Calculated properties

r²SCAN gives K2MgZnAu2Se4 (C222) an electron effective mass m* of 0.43 m0.
r²SCAN predicts that YPt (P63/mmc) has an enthalpy of formation of -1.32 eV atom⁻¹. In experiments on YPt (Pnma), the formation enthalpy is -208 kJ/mol, or -1.078 eV/atom (powder, direct synthesis calorimetry at 1473 K).
GGA-PBEsol predicts that RbSc2Cl7 (Cmmm) (-3% biaxial strain in the (001) plane) has a min. optical phonon freq. at Γ (imag. as negative) of -28.11 cm^-1, a ⟨ε_∞⟩ of 3.893 and an orientationally averaged refractive index in the long-wavelength limit of 1.973.
r²SCAN predicts that BaPdIn (P-6m2) has an average volume per atom of 30.4 Å³ per atom.
r2SCAN+D3(BJ) predicts that TiZr2S2Se4 (C2/m) ((010) plane strained biaxially by +1.5%) (remark: without LO-TO splitting) has a maximum zone-center phonon frequency (no LO-TO splitting) of 316 cm^-1.
HSE06+BSE gives cubic BN (strained +4.5% in shear between [110] and [001]) a n_BSE(589 nm) of 2.246. As measured, unstrained BN (zincblende, F-43m) has a refractive index of 2.117 (nominally at 540-590 nm).
r2SCAN+rVV10 gives Ti2NbV2Fe (C2/m) ((100) plane strained biaxially by -3%) an elastic strain energy of 24.01 meV atom⁻¹ and an average of the two in-plane principal stresses (tension taken as positive) of -8.757 GPa.
r²SCAN predicts that BaCaAg2As2 (P-3m1) ((11-20) plane strained biaxially by -2%) has an elastic strain energy of 6.915 meV atom⁻¹ and an average of the two in-plane principal stresses (tension taken as positive) of -2.321 GPa.